{"compound": "LiTlBr2Cl2", "space_group": "Cm", "method": "rev-vdW-DF2", "atomic volume [Å3/atom]": 26.2}
{"compound": "Na3TaF8", "space_group": "C2/c", "system": "-2% biaxial strain in the (100) plane", "experiment": "unstrained Na3TaF8 (C2/c): volume 12.28 Å³/atom (153 K, diffraction)", "method": "r²SCAN", "atomic volume [Å3/atom]": 11.8}
{"compound": "CaCdTi4O8", "space_group": "Amm2", "method": "MACE-MPA-0 (machine-learned potential)", "atomic volume [Å3/atom]": 11.2}
{"compound": "PbAl2SnO6", "space_group": "P4/mmm", "method": "AM05", "atomic volume [Å3/atom]": 10.5}
{"compound": "Au4In3Sb", "space_group": "Pmmm", "method": "GGA-PBEsol", "remark": "doubtful: it relaxed to a cell whose proportions differ from the given one's by over 8%", "atomic volume [Å3/atom]": 22.2}
{"compound": "TiAl2", "space_group": "Pmmn", "system": "-0.75% biaxial strain in the (001) plane", "experiment": "unstrained TiAl2 (Cmmm): volume 16.09 Å³/atom (diffraction)", "method": "PET-OMAD-S (machine-learned potential)", "atomic volume [Å3/atom]": 16.0}
{"compound": "FeBi6O12", "space_group": "R-3", "method": "CHGNet 0.3.0 (machine-learned potential)", "atomic volume [Å3/atom]": 15.0}
{"compound": "NaAu3HfTe4", "space_group": "P-43m", "system": "+3.6% biaxial strain in the (001) plane", "method": "PET-MAD-S 1.6+D3(BJ) (machine-learned potential)", "atomic volume [Å3/atom]": 31.0}
{"compound": "Ti2P", "space_group": "Pnma", "experiment": "Ti2P (P-62m): volume 14.75 Å³/atom (diffraction)", "method": "PET-OMat-S (machine-learned potential)", "atomic volume [Å3/atom]": 14.8}
{"compound": "LuNiGa5", "space_group": "P4/mmm", "method": "HSE", "atomic volume [Å3/atom]": 16.9}
{"compound": "HfSn3S4Se2Te2", "space_group": "Cm", "system": "-1.6% biaxial strain in the (001) plane", "method": "rev-vdW-DF2", "atomic volume [Å3/atom]": 25.9}
{"compound": "MgLa2GeO6", "space_group": "R-3", "system": "-3% biaxial strain in the (0001) plane", "method": "r²SCAN", "atomic volume [Å3/atom]": 11.2}
{"compound": "Y2Ni2Al", "space_group": "Immm", "method": "r²SCAN", "atomic volume [Å3/atom]": 18.7}
{"compound": "Li6AsBi", "space_group": "P-6m2", "method": "r²SCAN", "atomic volume [Å3/atom]": 18.7}
{"compound": "In5As2Sb3", "space_group": "R3m", "method": "vdW-DF-cx", "atomic volume [Å3/atom]": 33.0}
{"compound": "Hf2Ir2Co2ZnIn", "space_group": "P-4m2", "method": "LDA", "remark": "doubtful: it relaxed to a cell whose proportions differ from the given one's by over 8%", "atomic volume [Å3/atom]": 14.6}
{"compound": "B2 YSb", "experiment": "YSb (Fm-3m): volume 29.28 Å³/atom (diffraction)", "method": "GGA-PBEsol", "atomic volume [Å3/atom]": 26.3}
{"compound": "Nb3ZnIn2", "space_group": "P4/mmm", "method": "SG4", "atomic volume [Å3/atom]": 17.8}
{"compound": "TaNbS5", "space_group": "Immm", "method": "GGA-PBEsol", "atomic volume [Å3/atom]": 23.9}
{"compound": "Ni2Al3", "space_group": "I4/mmm", "system": "-2.4% uniaxial strain along [100]", "method": "N12", "atomic volume [Å3/atom]": 12.1}
{"compound": "InGaMgO4", "space_group": "R3m", "method": "revTPSS", "atomic volume [Å3/atom]": 11.9}
{"compound": "MnFe2Pd2Ni7", "space_group": "Pmm2", "system": "+3% biaxial strain in the (001) plane", "method": "MACE-MPA-0 (machine-learned potential)", "atomic volume [Å3/atom]": 12.4}
{"compound": "ordered SnS0.75Se0.25", "space_group": "Amm2", "system": "at 1.5 GPa", "method": "rev-vdW-DF2", "atomic volume [Å3/atom]": 23.9}
{"compound": "PtAgF4", "space_group": "C2/m", "method": "GGA-PBEsol", "atomic volume [Å3/atom]": 15.1}